{"formula": "ordered AlSe0.5S0.5", "case": "As-for-Se substitution (As_Se) in a sheet, 1 in 9", "xc": "GGA-PBEsol", "ionization potential [eV]": 5.51}
{"formula": "Hf3As2S3", "sg": "P-62m", "case": "(10-10) slab, 6.2 Å film", "xc": "GGA-PBE", "ionization potential [eV]": 3.64}
{"formula": "BiSbSe3", "case": "2D sheet", "xc": "GGA-PBEsol", "ionization potential [eV]": 5.63}
{"formula": "SiSn", "sg": "R-3m", "case": "(0001) surface, 13.7 Å film, hydrogen-capped", "xc": "HSE06@PBE", "ionization potential [eV]": 4.83}
{"formula": "ZnMg2O3", "sg": "C2/m", "case": "(0 0 1) slab, 11.3 Å film", "xc": "vdW-DF-C09", "ionization potential [eV]": 5.56}
{"formula": "paraguanajuatite (Bi2Se3)", "case": "2D sheet, 3 layers", "xc": "PBEsol+D3(BJ)", "ionization potential [eV]": 5.54}
{"formula": "TlBiSeTe", "sg": "R3m", "case": "(11-20) surface, 8.7 Å film", "xc": "DFT-LDA", "ionization potential [eV]": 4.78}
{"formula": "tetragonal ZrO2", "case": "(1 0 0) slab, 16.3 Å film", "xc": "HSE", "ionization potential [eV]": 6.67}
{"formula": "BiSnSbTe4", "sg": "R3m", "case": "2D sheet, 2 layers", "xc": "LAK", "remark": "doubtful", "ionization potential [eV]": 4.74}
{"formula": "Si2CGe", "sg": "R3m", "case": "(11-20) slab, 3.5 Å film", "xc": "GGA-PBE", "ionization potential [eV]": 4.80}
{"formula": "15R-ZnS", "case": "(11-20) slab, 3.8 Å film", "xc": "GGA-PBE", "ionization potential [eV]": 6.18, "measured": "ZnS (phase not stated): ionisation energy 7.6 eV"}
{"formula": "WSSe", "sg": "P-3m1", "case": "sheet, 3 layers", "xc": "HSE06@PBE", "remark": "doubtful", "ionization potential [eV]": 5.44}
{"formula": "Sn2Pb3S2Se3", "sg": "R-3m", "case": "(11-20) slab, 6.4 Å film", "xc": "GGA-PBEsol", "ionization potential [eV]": 4.35}
{"formula": "3R-WS2", "sg": "R3m", "case": "2D sheet, 4 layers", "xc": "HSE06@PBE", "remark": "doubtful", "ionization potential [eV]": 5.10, "measured": "WS2 (R3m): ionisation energy 5.74 eV (film, 1 layer)"}
{"formula": "ordered In0.5Ga0.5S", "case": "2D sheet", "xc": "r²SCAN", "remark": "doubtful", "ionization potential [eV]": 6.77}
{"formula": "InGa5Te6", "sg": "Cm", "case": "sheet, 2 layers", "xc": "PBE+D3(BJ)", "ionization potential [eV]": 4.91}
{"formula": "HgCd2S2Se", "sg": "Cm", "case": "(0 1 0) slab, 4.1 Å film", "xc": "DFT-LDA", "ionization potential [eV]": 5.84}
{"formula": "MgTe", "case": "thin (001)-oriented layer, about 12 Å thick, with Se for the outermost Te", "xc": "r2SCAN+SOC", "ionization potential [eV]": 4.85}
{"formula": "BiSb3Se2Te4", "case": "2D sheet", "xc": "r2SCAN+rVV10", "ionization potential [eV]": 5.13}
{"formula": "beta-Ge3N4", "case": "(0001) slab, 4.6 Å film", "xc": "GGA-PBE", "ionization potential [eV]": 6.08}
{"formula": "rock-salt ScN", "case": "(0 0 1) slab, 4.5 Å film", "xc": "GGA-PBEsol", "ionization potential [eV]": 3.36}
{"formula": "NaSbTe2", "sg": "R-3m", "case": "(11-20) slab, 4.4 Å film", "xc": "PBE0@PBE", "ionization potential [eV]": 5.17}
{"formula": "hexagonal GaTe", "sg": "P63/mmc", "case": "2D sheet, 1 layer", "xc": "PBE+D3+SOC", "ionization potential [eV]": 5.15, "measured": "GaTe (C2/m): ionisation energy 4.95 eV"}
{"formula": "GaInPAs", "sg": "R3m", "case": "(11-20) slab, 4.1 Å film", "xc": "SCAN", "ionization potential [eV]": 5.54}